Calculated properties

Formula, Symmetry, System, Functional, Remark, Highest phonon wavenumber at q = 0 (without LO–TO splitting) [cm^-1], experiment
CuPt-ordered GaInP2, -, -, PBEsol, without LO-TO splitting, 351, "GaInP2 (alloy, F-43m): highest zone-centre phonon = 372 cm⁻¹ (infrared transmission)"
B7GaN4P4, Pmm2, -, GFN1-xTB (tight binding), without LO-TO splitting, 1204, -
S5Se2Zn7, R3m, -, PET-OMat-S+D3(BJ) (machine-learned potential), without LO-TO splitting, 336, -
Ta2V2C3Si, R3m, -, PET-OMAD-S (machine-learned potential), without LO-TO splitting, 692, -
2H-GeSi, -, "-2.25% strain along the [1-100] axis, no transverse cell relaxation", GFN1-xTB (tight binding), without LO-TO splitting, 351, "Si0.5Ge0.5 (diamond-type random alloy, Fd-3m): highest zone-centre phonon = 490 cm⁻¹ (film, 300 K, Raman scattering)"
AsB2N, P3m1, -, GFN1-xTB (tight binding), without LO-TO splitting, 906, -
Ti-Al compound TiAl, P4/nmm, "-1.5% strain along the [100] axis, no transverse cell relaxation", r2SCAN, without LO-TO splitting, 301, -
B3InP4, P-43m, -, revTPSS, without LO-TO splitting, 641, -
ThNi2Si2, I4/mmm, -, PBEsol, without LO-TO splitting, 371, -
CdLi2S4Si, I-4, -, PBE, without LO-TO splitting, 488, -
GeHfO4, I4_1/a, +0.75% [110] uniaxial strain, SevenNet-0 (machine-learned potential), without LO-TO splitting, 725, -
Cu2O (copper oxide), Pn-3m, -1.5% [111] uniaxial strain, PET-OMat-S (machine-learned potential), without LO-TO splitting, 619, unstrained Cu2O (Pn-3m): highest zone-centre phonon = 637 cm⁻¹ (Γ4- (Γ15-) mode)
Al2AsP, R3m, -, PBEsol, without LO-TO splitting, 416, -
SrMnPbBi, I4/mmm, -, MACE-MPA-0 (machine-learned potential), not the ground state; without LO-TO splitting, 152, -
BiSb3SeTe5, -, two-dimensional crystal, PET-OMAD-S (machine-learned potential), without LO-TO splitting, 178, -
tetragonal OSZr, P4/nmm, -3% [110] uniaxial strain, PBEsol, without LO-TO splitting, 615, -
rock-salt HRb, -, "+1.5% biaxial strain parallel to (001), zero out-of-plane strain", PET-MAD-S 1.6 (machine-learned potential), without LO-TO splitting, 450, -
AsBGaSb, R3m, -, PBE, without LO-TO splitting, 590, -
Hg2SSe, Cm, -, PET-OMAD-S (machine-learned potential), without LO-TO splitting, 259, -
SSeW, P-6m2, "(0001) biaxial strain, ε = -2.4%", PET-MAD-S 1.6+D3(BJ) (machine-learned potential), without LO-TO splitting, 426, "SSeW (P3m1): highest zone-centre phonon = 422 cm⁻¹ (film, 1 layer, 10 K, Raman)"
ceria (CeO2), Fm-3m, +3% shear strain between [110] and [001], PBE, without LO-TO splitting, 418, "unstrained CeO2 (fluorite, Fm-3m): highest zone-centre phonon = 465 cm⁻¹"
NiAs-type CuSn, -, -, PBEsol, without LO-TO splitting, 236, -
MoTe2 (molybdenum telluride), -, "two-dimensional crystal, uniaxially strained in-plane by +1.6%, normal to a shortest lattice vector, remaining dimensions unchanged", r2SCAN, without LO-TO splitting, 291, -
CaAl2ZrO6 (calcium aluminum zirconium oxide), P4/mmm, -, MACE-MPA-0 (machine-learned potential), without LO-TO splitting, 818, -